Computed values

HSE06 gives the (010) surface of Y3Pt2Si3 [Cmcm] (10.3 Å film) (remark: doubtful: it includes the strain energy of another functional's geometry) a surface energy per unit area of 1.1 J/m^2. mBEEF predicts that a (101)-oriented tetragonal AlAu₄Y₅ surface [P4/mmm] (13.9 Å thin film) (remark: doubtful: it includes the strain energy of another functional's geometry) has a surface energy per unit area of 1.3 J/m^2. GGA-PBEsol gives hexagonal Ag₆CaY₂ [P6/mmm] a wavenumber of the lowest-lying optical phonon at the Brillouin zone centre (negative if imaginary) of 62.37 cm⁻¹. vdW-DF predicts that monoclinic Br₂I₄NbRb₂ [C2/m] (remark: doubtful: it includes the strain energy of another functional's geometry) has a ΔH_f of -1.5 eV atom⁻¹. BEEF-vdW gives a neutral strontium vacancy in tetragonal Ca₆Mg₂Sr [P4/mmm] (relative to the pure elements, supercell of 36 atoms) (remark: doubtful: it includes the strain energy of another functional's geometry) an E_form of 2.0 eV. r²SCAN gives tetragonal Al₂Co₂CuIrMn₂ [P4̄m2] a magnetic moment per atom of 1.2 μ_B/atom. mBEEF gives orthorhombic Br₇CsY₂ [Cmmm] an atomic volume of 37 Å³/atom. r²SCAN gives a neutral Sb interstitial in In3Ga3P4Sb2 [P1] (36-atom cell, from the pure elements) an E_form of 2.0 eV. HSE06 gives the (001) surface of pyrite-type GeN2 [Pa-3] (7.0 Å film) a VBM depth below vacuum of 5.5 eV. r²SCAN+D3(BJ) gives tetragonal GaMg₃Y₄ [P4/mmm] an electronic DOS in a window of about ±0.4 eV centered on the Fermi energy of 0.823 states/eV per atom. LDA predicts that zirconium-site bismuth in trigonal Hf₃S₇TeZr [P3m1] (1 of 4 replaced) has an electronic DOS in a window of about ±0.4 eV centered on the Fermi energy of 0.130 states/eV per atom. r²SCAN gives hexagonal Au₃Co₂Hf₃ [P6̄2m] an a-axis length of 6.969 Å, a c lattice constant of 3.192 Å, a density ρ of 15.39 g/cm^3, a nearest-neighbor distance averaged over all atoms of 2.668 Å and an average bond length from Au to its 12 closest atoms of 2.941 Å. SCAN+rVV10 predicts that a neutral selenium vacancy in trigonal ordered CrS₁.₅Se₀.₅ [P3m1] (relative to the pure elements, supercell of 24 atoms) (remark: doubtful: it includes the strain energy of another functional's geometry) has an E_form of 1.1 eV. r²SCAN predicts that a neutral bismuth-on-tin antisite defect (site 1 of 2) in tetragonal BiPd₁₂Sn₃ [P4/mmm] (periodic cell with 32 atoms) has an average displacement of first-nearest-neighbor atoms away from the defect site of 0.032 Å and a maximum host-atom displacement of 0.062 Å. HSE06 predicts that copper-site aluminum in stannite Cu₂HgS₄Sn (Al doping level: 25%) has a theoretical largest spacing between adjacent energy levels near the Fermi level of 1.162 eV and a theoretical energy separation between the highest filled and lowest empty states of 0.000 eV. Experimentally, undoped Cu2HgS4Sn (I-42m) has a band gap of 0.83 eV (powder, UV/Vis/NIR diffuse reflectance). r²SCAN predicts that sulfur-site selenium (next to 1 Cd and 3 Hg) in rhombohedral CdHg₃MgS₅ [R3m] (1 of 20 replaced) has an energy of substitution of 0.1 eV. BEEF-vdW predicts that the (11-20) surface of Hf2CSb [P63/mmc] (5.1 Å film) has a work function of 4.1 eV. r²SCAN gives orthorhombic ordered Ba₀.₇₅Ca₀.₂₅Se [Cmmm] a ΔH_f of -2.3 eV atom⁻¹. WC predicts that a (001)-oriented orthorhombic AgW surface [Cmme] (9.3 Å thin film) has an electronic DOS in a window of about ±0.2 eV centered on the Fermi energy of 0.592 states/eV per atom. LDA gives monoclinic Cd₄Mg₂S₂Se₃Te [C2] an atomic volume of 21 Å³/atom. HSE06 predicts that a neutral oxygen vacancy in tetragonal Cu₂La₄O [I4/mmm] (relative to the pure elements, supercell of 35 atoms) (remark: doubtful: it includes the strain energy of another functional's geometry) has an E_form of 6.5 eV. HISS+SOC gives a (100)-oriented monoclinic Br₂Cl₄Cs₂Hf surface [C2/m] (6.4 Å thin film) an EA of 1.7 eV. AM05 gives indium-site cadmium in tetragonal InPtRh₂ [P4/mmm] (1 of 8 replaced) an electronic DOS in a window of about ±0.4 eV centered on the Fermi energy of 0.971 states/eV per atom. SOGGA gives orthorhombic Ge₄Ni₃RuSr₂ [C222] (remark: doubtful: the cell and its end members may not have kept one structure) an enthalpy of mixing ΔH_mix from the I4/mmm end members SrRu₂Ge₂ and SrNi₂Ge₂ of -4.846 meV atom⁻¹.